[PBEsol] (110)-oriented ZnCuO2 surface (Pmma, No. 51), thickness t = 7.9 Å: electron affinity (EA) = 4.71 eV
[PBE] (11-20)-oriented InGa2Sb2Bi surface (P3m1, No. 156), thickness t = 4.5 Å: electron affinity (EA) = 3.50 eV
[LDA] Bi2Te2S (R-3m, No. 166), ultrathin sheet, layer count 1: electron affinity (EA) = 4.72 eV
[r2SCAN] zinc-blende AlAs (F-43m), (110) surface, 10.1 Å film: electron affinity (EA) = 4.49 eV [measured: AlAs (F-43m): electron affinity = 3.5 eV (300 K)]
[PBEsol+D3(BJ)] (111)-oriented antifluorite Mg2Ge surface, thickness t = 11.1 Å: electron affinity (EA) = 2.27 eV
[PBE] (10-10)-oriented alpha-GaN surface, thickness t = 13.8 Å: electron affinity (EA) = 4.03 eV [measured: electron affinity = 4.06 eV ((10-10) face, scanning tunnelling spectroscopy in vacuum)]
[HSE06@PBE] (110)-oriented SnPbO2 surface (Imma, No. 74), thickness t = 3.9 Å: electron affinity (EA) = 3.28 eV
[PBE] WSSe, neutral W vacancy defect in a sheet, 36-site supercell (remark: doubtful): electron affinity (EA) = 4.79 eV
[LAK] MoAsF (R3m, No. 160), ultrathin sheet, N = 2 layers (remark: doubtful): electron affinity (EA) = 4.73 eV
[PBE+D3] (110)-oriented zinc blende GaP surface (F-43m, No. 216), thickness t = 21.1 Å: electron affinity (EA) = 4.27 eV [measured: electron affinity = 3.74 eV ((110) face, photoemission ionisation energy less the band gap)]
[HSE06@PBE] (10-10)-oriented wurtzite InP surface (P63mc, No. 186), thickness t = 14.6 Å: electron affinity (EA) = 4.11 eV [measured: InP (F-43m): electron affinity = 4.4 eV (approximate value)]
[optB88-vdW] (100)-oriented GaLaBaO4 surface (I4mm, No. 107), thickness t = 6.0 Å: electron affinity (EA) = 2.88 eV
[MS2] rhombohedral BN, ultrathin sheet, N = 3 layers (remark: doubtful): electron affinity (EA) = 1.04 eV [measured: BN (cubic, F-43m): electron affinity = -0.3 eV]
[PBEsol] ZrS2 (P21/c), (010) surface, 12.7 Å film: electron affinity (EA) = 3.42 eV
[PBEsol] BiSbTe3, neutral Bi-on-Sb antisite in a sheet, 20-atom cell: electron affinity (EA) = 4.34 eV
[PBEsol+D3(BJ)] CuI (P3m1, No. 156), ultrathin sheet, N = 4 layers (remark: doubtful): electron affinity (EA) = 2.69 eV [measured: CuI (F-43m): electron affinity = 2.1 eV]
[vdW-DF2] CrBr3, ultrathin sheet: electron affinity (EA) = 4.55 eV
[HSE06] GaAl2Sb3 (P3m1), (11-20) surface, 6.5 Å film: electron affinity (EA) = 4.75 eV
[PBE] (110)-oriented NiPt3S4 surface (Pmmm, No. 47), thickness t = 14.9 Å: electron affinity (EA) = 5.30 eV
[HSE06@PBE] (010)-oriented Ta2O5 surface (Cmmm, No. 65), thickness t = 19.5 Å: electron affinity (EA) = 4.04 eV [measured: Ta2O5 (phase not stated): electron affinity = 3.2 eV]
[optB88-vdW] (11-20)-oriented Cd2SeTe surface (P3m1, No. 156), thickness t = 9.1 Å: electron affinity (EA) = 4.29 eV
[LDA] (11-20)-oriented Sn2GeSi surface (R3m, No. 160), H-capped slab of thickness 6.3 Å: electron affinity (EA) = 3.82 eV
[PBEsol] (110)-oriented SnSeS surface (Imma, No. 74), thickness t = 5.3 Å: electron affinity (EA) = 4.70 eV
[r2SCAN] (001)-oriented scheelite-type ReAgO4 surface, thickness t = 11.3 Å: electron affinity (EA) = 5.13 eV
[PBEsol] wurtzite ZnO (P63mc), (10-10) surface, 5.6 Å film: electron affinity (EA) = 4.60 eV [measured: electron affinity = 4.6 eV ((10-10) face)]
[HSEsol] Zn3SSe2 (P63mc), (10-10) surface, 6.9 Å film: electron affinity (EA) = 3.56 eV
[LDA] Sb2SSeTe (R3m, No. 160), ultrathin sheet, N = 2 layers (remark: doubtful): electron affinity (EA) = 4.70 eV
[HSE06@PBE] (110)-oriented B3 BeTe surface, thickness t = 5.9 Å: electron affinity (EA) = 3.98 eV
[PBEsol+D3] (110)-oriented InNaCs2Cl6 surface (Fm-3m, No. 225), thickness t = 11.1 Å: electron affinity (EA) = 3.86 eV
[LDA] Bi3SbTe6 (Pm, No. 6), ultrathin sheet, layer count 1: electron affinity (EA) = 4.64 eV
[PBEsol] (0001)-oriented α-quartz GeO2 surface (P3221, No. 154), thickness t = 9.5 Å: electron affinity (EA) = 4.72 eV
[HSE06@PBE] (010)-oriented LiSbSe2 surface (Cm, No. 8), thickness t = 8.6 Å: electron affinity (EA) = 4.40 eV